HSE06 gives a Bi_Se center (site 4 of 5) in a sheet of SSe5Sn3 (1 of 15 replaced) a calculated gap between filled and empty levels of 0.165 eV and a largest spin moment on one atom of 0.243 μB.

PBEsol gives the (100) surface plane of Co5Fe2 [C2/m, monoclinic] (thickness t = 4.1 Å) a mean distance to the nearest neighbour of 2.317 Å, a distance between the film's outermost nuclei of 3.192 Å and a shortest distance between two atoms of 2.305 Å.

PBE gives the (001) surface plane of AsCuMg [P4/nmm, tetragonal] (thickness t = 12.6 Å) (remark: doubtful) a density of states within about 0.2 eV of the Fermi level of 0.090 states/eV per atom.

MACE-MPA-0 (machine-learned potential) predicts that the (100) surface of PdNiGe [P4/nmm] (3.6 Å film) has a surface energy of 1.37 J/m2.

MACE-MPA-0 (machine-learned potential) predicts that the (11-20) surface plane of N2NbTi [P-6m2, hexagonal] (thickness t = 5.9 Å) has a surface energy of 2.39 J/m2.

LDA (VWN) predicts that the (001) surface plane of Cu5Mn [P2/m, monoclinic] (thickness t = 6.3 Å) has a density of states within about 0.2 eV of the Fermi level of 0.496 states/eV per atom, a spin polarisation near the Fermi level of -21.65 % and a largest spin moment on one atom of 3.323 μB.

PBEsol+D3(BJ) gives the (0001) surface plane of beta-N4Sn3 [P6_3/m, hexagonal] (thickness t = 8.6 Å) (remark: doubtful: the gap is so narrow that the bands may be crossed or inverted) a calculated band gap of 0.04 eV. When bulk N4Sn3 (Fd-3m) is measured, the band gap is 1.6 eV (powder, soft X-ray absorption and emission spectroscopy).

revPBE+D3 predicts that a sheet of Sb4S3Se3 [Pmc21] (2 layers) (remark: doubtful) has an electron affinity of 3.94 eV.

MACE-MPA-0+D3(BJ) (machine-learned potential) predicts that ordered Hf0.25Ti0.25Zr0.5O2 [C222, orthorhombic] has a volume of 13.8 Å³/atom.

HSE06 predicts that the (001) surface of CdCl2 [Pnnm] (9.7 Å film) has an electron affinity of 4.61 eV.

PET-OMat-S (machine-learned potential) gives the (111) surface of cubic Ag2O [Pn-3m] (8.1 Å film) a surface energy of 0.47 J/m2.

PBEsol predicts that In substituting for Sn in SnSiGe2 [R3m] (1 in 7) has a lattice constant a of 4.098 Å, a lattice constant c of 20.43 Å, a mean distance from the doped site to its 4 nearest neighbours of 2.573 Å and a change in volume per atom of -0.328 %.

PBE gives Cd2SSe [P4/mmm] (remark: doubtful) a density of states within about 0.4 eV of the Fermi level of 0.122 states/eV per atom.

SevenNet-0+D3(BJ) (machine-learned potential) predicts that a neutral Vac_Nb center in B-Nb2O5 [C2/c, monoclinic] (O-rich limit, 28-atom supercell) has a formation energy of 7.36 eV.

LDA predicts that a 2D form of CGe2O2 [I-4m2, tetragonal] (N = 4 layers) has a calculated smallest direct gap of 1.343 eV.

PBE predicts that the (100) surface plane of ordered Hf0.5Zr0.5O2 [Pmmn, orthorhombic] (thickness t = 3.6 Å) has an ionization energy of 6.21 eV.

GW (G₀W₀@PBE) predicts that ordered AlAs0.25P0.75 [P-43m, cubic] has a calculated band gap of 1.93 eV.

SCAN predicts that AgCuZn [Imma, orthorhombic] has a density of states within about 0.4 eV of the Fermi level of 0.325 states/eV per atom.

MACE-MPA-0 (machine-learned potential) predicts that the (0001) surface plane of β-Ge3N4 (thickness t = 6.2 Å) has a surface energy of 1.68 J/m2.

B3LYP gives a Pd_Co center in CoSiV [F-43m, cubic] (Pd doping level: 12.5%) (remark: doubtful) a net spin moment of the cell of 0.000 μB and a largest spin moment on one atom of 0.004 μB.

PBE predicts that a 2D form of ordered BiSbSe0.5Te2.5 has a calculated widest gap near the Fermi level of 0.813 eV and a calculated gap between filled and empty levels of 0.813 eV.

PBE+D3(BJ) gives a neutral S-on-Se antisite in HfSn2S5Se [P3m1] (36-atom cell, from the pure elements) a formation energy of -0.36 eV.

PBE predicts that the (001) surface plane of ordered Ge0.5Si0.5O2 [P2_1, monoclinic] (thickness t = 14.3 Å) has a mean distance to the nearest neighbour of 1.654 Å, a distance between the film's outermost nuclei of 13.93 Å and a shortest distance between two atoms of 1.623 Å.

PBE+D3(BJ) predicts that a 2D form of Sb2Te3 [Pnma, orthorhombic] (N = 3 layers) has a mean distance to the nearest neighbour of 2.906 Å, a height between the outermost atoms of 18.75 Å and a mean spacing of the layers of 6.463 Å.

optB86b-vdW predicts that NiSiV [F-43m, cubic] (remark: doubtful: it includes the strain energy of another functional's geometry) has a formation energy of -0.31 eV/atom.

PBEsol gives a (110) film of NiPd (about 8 Å thick ({100} on the underlying cubic axes), with Co for the outermost Ni) a density of states within about 0.2 eV of the Fermi level of 1.623 states/eV per atom, a spin polarisation near the Fermi level of -78.38 % and a largest spin moment on one atom of 2.106 μB.

PBE gives Ag2Cd [P6_3/mmc, hexagonal] a calculated band gap of 0.00 eV.

vdW-DF2 predicts that a 2D form of Nb2S5 [Pmmn, orthorhombic] (N = 2 layers) has an electron affinity of 5.82 eV.

PBEsol predicts that a slab model of the (010) surface of ordered In0.5Al0.5N (roughly 12 angstroms thick, using the ordered phase's crystallographic axes, outermost indium atoms replaced by scandium) has an electron affinity of 2.32 eV.

PBE predicts that the (111) surface plane of damiaoite (In2Pt) (thickness t = 11.2 Å) (remark: doubtful: the k-mesh, or the interpolation on it, may be too coarse) has a density of states within about 0.2 eV of the Fermi level of 0.575 states/eV per atom.

PBE+D3 predicts that the (010) surface plane of ordered Cd0.5Zn0.5Se0.75Te0.25 [Cm, monoclinic] (thickness t = 10.5 Å) (remark: doubtful: it includes the strain energy of another functional's geometry) has a surface energy of 0.35 J/m2.

r2SCAN gives the (001) surface plane of pyrite-type NiS2 (thickness t = 5.5 Å) a density of states within about 0.2 eV of the Fermi level of 0.426 states/eV per atom.